| formula | space group | system | method | remark | result | measured |
|---|---|---|---|---|---|---|
| C6H4ClNO2 | P-1 | at 1.5 gigapascals | HSE06+BSE | - | exciton binding energy (lowest direct state) 2.105 eV; lowest optically allowed excitonic transition energy 3.315 eV | - |
| C6H8O4 | P1 | ε_biax = +3.6% in the (010) plane, all other strains zero | HSE06+BSE | - | exciton binding energy (lowest direct state) 2.778 eV; lowest optically allowed excitonic transition energy 4.153 eV | - |
| ordered Ge0.5Si0.5O2 | Fdd2 | - | HSE06+BSE | - | exciton binding energy (lowest direct state) 1.294 eV; refractive index at λ = 589 nm from the Bethe–Salpeter equation 1.618 | - |
| LiH2I | P21/m | - | HSE06+BSE | doubtful: the k-points may have missed a band edge, or a crossing of bands | exciton binding energy (lowest direct state) 1.188 eV | - |
| BiN2F5 | Immm | -1.5% isotropic strain within the (100) plane | G0W0+BSE | - | exciton binding energy (lowest direct state) 3.596 eV; lowest optically allowed excitonic transition energy 3.753 eV; refractive index at λ = 589 nm from the Bethe–Salpeter equation 1.472 | - |
| GaSCl | Amm2 | - | HSE06+BSE | - | exciton binding energy (lowest direct state) 0.916 eV; lowest optically allowed excitonic transition energy 3.528 eV; refractive index at λ = 589 nm from the Bethe–Salpeter equation 2.137 | - |
| LaFCl2 | P63/mmc | +0.8% isotropic strain within the (0001) plane | HSE06+BSE | doubtful | exciton binding energy (lowest direct state) 1.420 eV; lowest optically allowed excitonic transition energy 4.773 eV; refractive index at λ = 589 nm from the Bethe–Salpeter equation 1.845 | - |
| C4H10N4O2 | P-1 | at 1 GPa | HSE06+BSE | doubtful: the cells may differ in a second way, such as a distortion that only some of them made, so their differences needn't come from the stated change | exciton binding energy (lowest direct state) 1.847 eV; lowest optically allowed excitonic transition energy 5.168 eV | - |
| In2TiF6 | P-3m1 | +0.8% strain applied along the [1-100] axis | HSE06+BSE | - | exciton binding energy (lowest direct state) 0.990 eV; lowest optically allowed excitonic transition energy 3.012 eV; refractive index at λ = 589 nm from the Bethe–Salpeter equation 2.174 | - |
| K2LiMoO3F3 | R3 | - | HSE06+BSE | - | exciton binding energy (lowest direct state) 3.739 eV; lowest optically allowed excitonic transition energy 3.514 eV | - |
| Rb2LiAlH6 | Fm-3m | - | HSE06+BSE | - | exciton binding energy (lowest direct state) 0.594 eV; reflectivity R(λ = 589 nm) 12.42 %; real refractive index (589 nm) 2.089 | - |
| Al6Se5S | P3m1 | -3% biaxial strain in the (0001) plane | HSE06+BSE | - | exciton binding energy (lowest direct state) 0.374 eV; lowest optically allowed excitonic transition energy 2.853 eV; refractive index at λ = 589 nm from the Bethe–Salpeter equation 2.890 | - |
| Mo3WO12 | Cm | +2% biaxial strain in the (001) plane | G0W0+BSE | - | exciton binding energy (lowest direct state) 0.738 eV; refractive index at λ = 589 nm from the Bethe–Salpeter equation 2.340 | - |
| neon | Fm-3m | - | HSE06+BSE | - | exciton binding energy (lowest direct state) 3.924 eV; lowest optically allowed excitonic transition energy 10.79 eV; refractive index at λ = 589 nm from the Bethe–Salpeter equation 1.164 | Ne (Fm-3m): exciton binding = 4.22 eV (by optical transmission, on a film) |
| lead tetragermanate | C2 | +2.4% strain applied along the [100] axis | G0W0+BSE | - | exciton binding energy (lowest direct state) 0.834 eV; lowest optically allowed excitonic transition energy 4.647 eV; refractive index at λ = 589 nm from the Bethe–Salpeter equation 2.051 | unstrained PbGe4O9 (otjisumeite): refractive index = 1.943 (single crystal, at 589 nm, greatest principal value) |
| orthorhombic tridymite (silicon dioxide) | C2221 | - | HSE06+BSE | - | exciton binding energy (lowest direct state) 1.335 eV; refractive index at λ = 589 nm from the Bethe–Salpeter equation 1.524 | SiO2 (amorphous): refractive index = 1.46 (infrared); SiO2 (α-quartz, P3121): exciton binding energy = 0.6 eV (single crystal, approximate, absorption edge minus first exciton peak) |